optPBE-vdW gives Cu6InSn (P-6m2) an average volume per atom of 14.8 Å³/atom. r²SCAN gives ordered MgSe0.5Te0.5 (Cm) (Cm ordered phase) an average volume per atom of 29.8 Å³/atom. SevenNet-l3i5 (machine-learned potential) predicts that Pb2Y2ZnW2O12 (R-3) ((0001)-plane biaxial strain: +0.5%) has an average volume per atom of 13.4 Å³/atom. GGA-PBEsol predicts that Zn5CuSiO8 (Immm) has an average volume per atom of 10.0 Å³/atom. MACE-MPA-0 (machine-learned potential) predicts that CuGeF4 (C2/c) (pressure: 3 GPa) has an average volume per atom of 13.2 Å³/atom. r2SCAN+D3(BJ) gives NbSeSH (R3m) an average volume per atom of 15.8 Å³/atom. GGA-PBEsol predicts that ordered AuCd0.5Zn0.5 (P4/mmm) (initial space group Cmmm) has an average volume per atom of 17.0 Å³/atom. Measurements on unstrained MnB (Pnma) find a volume of 8.58 Å³/atom (diffraction). GGA-PBEsol predicts that FeB-type manganese monoboride (Pnma) (-1.5% uniaxial strain parallel to [010]) has an average volume per atom of 8.0 Å³/atom. r²SCAN predicts that NaLa2O3H (Immm) has an average volume per atom of 13.8 Å³/atom. PET-OMAD-S (machine-learned potential) predicts that LaSc6AlN8 (C2/m) has an average volume per atom of 11.7 Å³/atom. HSE gives Na4C4P3N (Fmm2) (C2 order) an average volume per atom of 23.5 Å³/atom. BEEF-vdW predicts that ordered Zn0.5Hg0.5S0.25Se0.75 (R3m) has an average volume per atom of 26.8 Å³/atom.